Crystal & Symmetry & Method & Remark & Result & lab value \\
\hline
CrCl2 & Pnnm & revPBE & it relaxed far from the starting structure & lattice constant a 8.031 Å; lattice constant b 9.688 Å; lattice constant c 3.409 Å & a = 6.621, b = 5.957, c = 3.48 Å (diffraction, on the paper's own axes) \\
InVO4 & Cmcm & HSE06+D3, Reuss's bound, as under hydrostatic pressure & - & bulk modulus 84 GPa & bulk modulus 69 GPa (powder, synchrotron X-ray diffraction in a diamond-anvil cell) \\
thallium mercury telluride (Tl2Hg3Te4) & C2/c & hybrid DFT (HSE06) & - & calculated least direct gap 1.49 eV & optical gap 0.9 eV (at an unstated temperature) \\
potassium copper niobium sulfide (K2CuNbS4) & Fddd & DFT (r2SCAN) & - & cohesive energy 4.21 eV per atom & - \\